How well do first-principles methods describe EuCo2Ge2 (I4/mmm)?

Lattice constant c. In the lab it is 10.46 Å (CeAl2Ga2 type) and 10.47 Å (ThCr2Si2-type tetragonal, 300 K, powder x-ray diffraction). Calculations give 10.28 Å with DFT-PBEsol and 10.45 Å with DFT-PBE.

Lattice constant a. Experiment gives 4.035 Å (CeAl2Ga2 type) and 4.04 Å (ThCr2Si2-type tetragonal, 300 K, powder x-ray diffraction). Calculations give 4 Å with DFT-PBE and 3.936 Å with DFT-PBEsol.